Simulation summary

NiNb2O6 (C2/m)
functional: PBEsol+U
largest single-site spin moment (m_max): 1.815 Bohr magnetons

rhombohedral CsNdS2 (R-3m)
functional: r2SCAN0
largest single-site spin moment (m_max): 2.994 Bohr magnetons

triclinic CuSeO3 (copper selenite) (P-1), at 2 gigapascals
functional: HSE03
remark: not the ground state
largest single-site spin moment (m_max): 0.749 Bohr magnetons
measured: CuSeO3 (monoclinic, P21/c) at ambient pressure: ordered moment 0.73 μB (for Cu, 1.5 K, neutron diffraction)

monoclinic Gd2Si2O7 (gadolinium pyrosilicate) (C2/m), under biaxial strain of +0.75% in the (100) plane
functional: HSE
largest single-site spin moment (m_max): 6.935 Bohr magnetons
E_strain: 0.896 meV atom⁻¹
average in-plane stress (σ_xx + σ_yy)/2 (tensile > 0): 1.425 GPa

monoclinic Ag2AuCoO4 (Pm)
functional: r2SCANh
remark: doubtful: it relaxed to a cell whose proportions differ from the given one's by over 8%
largest single-site spin moment (m_max): 1.716 Bohr magnetons

rhombohedral FrOsF6 (R-3m), under biaxial strain of -1% in the (10-10) plane
functional: r2SCANh
largest single-site spin moment (m_max): 1.707 Bohr magnetons
E_strain: 0.384 meV atom⁻¹
average in-plane stress (σ_xx + σ_yy)/2 (tensile > 0): -0.326 GPa

hexagonal gadolinium oxide, under biaxial strain of -1.2% in the (10-10) plane
functional: PBEsol+SOC
largest single-site spin moment (m_max): 6.735 Bohr magnetons
largest single-atom μ_orb (magnitude): 0.016 Bohr magnetons

tetragonal Ba2CrNbS4O2 (I4/mmm)
functional: HSE
remark: not the ground state
largest single-site spin moment (m_max): 2.655 Bohr magnetons